DFT results

We ran r²SCAN+U on Al$_{4}$Mo$_{6}$O$_{15}$ in R$\bar{3}$c and found that its bulk modulus is 217 GPa. We ran PET-OMat, harmonic, on a structure that the potential relaxed and DFT didn't on Y2IrO5 in C2/m and found that its lowest optical phonon at Γ (negative if imaginary) by a learned potential is 104 cm⁻¹, its highest phonon at Γ without the LO shift by a learned potential is 683 cm⁻¹, its lowest phonon among the waves that double the cell (negative if imaginary) by a learned potential is 45 cm⁻¹, its most imaginary phonon (negative, or 0 if there is none) by a learned potential is 0 cm⁻¹, its top of the phonon spectrum by a learned potential is 683 cm⁻¹ and its mean phonon frequency by a learned potential is 331 cm⁻¹. When KBa$_{3}$Ni$_{2}$Sb$_{2}$O$_{12}$ in R3m is calculated with r²SCAN, the calculated band gap is 0.00 eV. In experiments on Mn3WO6 (Ni3TeO6-type, R3), the ordered moment is 4.4 μB (for Mn, 5 K, neutron powder diffraction). When Mn$_{3}$WO$_{6}$ in R$\bar{3}$ is calculated with HSE06, the largest atomic moment is 4.15 μB, the magnetisation is 0.00 T and the lead of parallel spins over the best other order is -21 meV per magnetic atom. When SiS$_{3}$ in Cm is calculated with r²SCAN+rVV10, the formation energy is -0.53 eV/atom. We ran r²SCAN on Sc7Si3 in Pnma (remark: the magnetic order is undecided) and found that its magnetic moment is 0.07 μB/atom. We ran r²SCAN on ZrTi$_{3}$Cr$_{2}$Mn$_{3}$Fe$_{3}$ in P3m1 and found that its formation energy is -0.07 eV/atom. When Mg2Ti2Se5 in C2/c is calculated with r²SCAN+rVV10, the largest atomic moment is 0.67 μB, the magnetisation is 0.00 T and the lead of parallel spins over the best other order is -9 meV per magnetic atom. We ran r²SCAN+U on NiAlTaO$_{4}$(O$_{2}$) in P2$_{1}$ and found that its largest atomic moment is 1.65 μB, its magnetisation is 0.00 T and its lead of parallel spins over the best other order is -12 meV per magnetic atom. We ran r²SCAN on Zr$_{2}$CuSi in Pnma and found that its formation energy is -0.60 eV/atom. When TaNb$_{7}$Mn$_{16}$Sn$_{8}$ in I4mm is calculated with r²SCAN, the largest atomic moment is 3.56 μB, the magnetisation is 0.95 T, the size of the spin polarisation at Fermi level is 6 % and the lead of parallel spins over the best other order is 117 meV per magnetic atom. We ran r²SCAN on ZrAuIn in F$\bar{4}$3m and found that its shear modulus is 56 GPa and its Young's modulus is 145 GPa. When Ta19Ir18Cu3 in P4/mmm is calculated with r²SCAN, the density is 18.91 g/cm³, the energy above competing phases is 25 meV/atom, the cohesive energy is 7.85 eV/atom and the states at Fermi level is 0.67 per eV per atom. We ran r²SCAN+rVV10 on Co$_{2}$Au$_{2}$Se$_{5}$ in P2/m and found that its density is 7.93 g/cm³, its energy above competing phases is 68 meV/atom, its cohesive energy is 3.65 eV/atom and its states at Fermi level is 0.39 per eV per atom. When ZrRu$_{2}$O$_{7}$ in C2/c is calculated with r²SCAN+rVV10, the calculated least direct gap is 0.53 eV. When GaSbSe(10$\bar{1}$) in Pm is calculated with r²SCAN (remark: may be polar), the surface energy is 0.29 J/m2. When BaSrIn$_{4}$ in P$\bar{6}$m2 is calculated with r²SCAN, the density is 6.01 g/cm³, the energy above competing phases is 9 meV/atom, the cohesive energy is 2.87 eV/atom and the states at Fermi level is 0.07 per eV per atom. Experiment gives BaSO4 (barite, Pnma) a bulk modulus of 53 GPa (isotropic polycrystalline average). We ran r²SCAN+rVV10 on BaSO4 in P4/nmm and found that its bulk modulus is 66 GPa. When KAg3Se2 (C2/m) is measured, the optical gap is 1.0 eV (roughly, an indirect gap, at an unstated temperature, by UV–vis spectroscopy). When KAg$_{3}$Se$_{2}$ in C2/m is calculated with HSE06, the calculated band gap is 0.74 eV. When HoGaBr6 in P-1 is calculated with r²SCAN+rVV10, the formation energy is -1.52 eV/atom. We ran r²SCAN on YCu$_{2}$ in Imma (no spin) and found that its density is 6.77 g/cm³, its cohesive energy is 4.22 eV/atom and its states at Fermi level is 0.601 per eV per atom. We ran r²SCAN+U on KBaMnFeVO$_{5}$(PO$_{4}$) in C2/m and found that its formation energy is -2.48 eV/atom. We ran r²SCAN on spinel Co$_{3}$Se$_{4}$ in Fd$\bar{3}$m and found that its shear modulus is 50 GPa and its Young's modulus is 125 GPa. When ZnW2O6 in Pmn21 is calculated with r²SCAN+U, the density is 8.41 g/cm³ and the energy above competing phases is 115 meV/atom. When LiCrTc2O6 in R3 is calculated with r²SCAN+U, the largest atomic moment is 2.38 μB, the magnetisation is 0.34 T and the lead of parallel spins over the best other order is -159 meV per magnetic atom. When In$_{2}$GeTe$_{4}$ in I$\bar{4}$ is calculated with r²SCAN+rVV10, the magnetic moment is 0.00 μB/atom. When MgZrAs$_{2}$Se$_{6}$ in P2$_{1}$/c is calculated with r²SCAN+rVV10, the magnetic moment is 0.00 μB/atom. When the (0001) surface of ScZr2NbFe8 in P3m1 is calculated with r²SCAN+rVV10, the surface energy is 2.57 J/m2. When MoPt$_{3}$P$_{5}$ in Pca2$_{1}$ is calculated with r²SCAN+rVV10, the formation energy is -0.62 eV/atom. When ZrNb$_{3}$Fe$_{8}$ in P$\bar{4}$m2 is calculated with PBEsol, the formation energy is -0.18 eV/atom. When In2GeS5 in P63/mmc is calculated with r²SCAN+rVV10, the density is 4.07 g/cm³, the energy above competing phases is 151 meV/atom and the cohesive energy is 3.57 eV/atom. When TiIrCu$_{2}$ in P4/nmm is calculated with r²SCAN, the magnetic moment is 0.00 μB/atom.